Computed values

[GGA-PBEsol] ordered In0.5Al0.5Sb (Cm, monoclinic), +1% [010] uniaxial strain: longest Sb bond length in the first coordination shell = 3.076 Å, average transverse strain = -0.416 %
[PET-MAD-S 1.6 (machine-learned potential)] rutile TaO2 (P42/mnm, tetragonal), -0.5% equibiaxial strain in (001): volume per atom = 11.6 Å^3/atom [observed: unstrained TaO2 (I41/a): volume 11.31 Å³/atom (diffraction)]
[GGA-PBE] AuSn2 (I4/mmm), -3.6% biaxial strain in the (001) plane, other dimensions held: calculated electronic band gap = 0.00 eV [observed: unstrained AuSn2 (Pbca): band gap 0 eV (a metal, no gap)]
[GGA-PBEsol] Cu4PdNiSn2 (Pmm2, orthorhombic), -3% equibiaxial strain in (001): calculated electronic band gap = 0.00 eV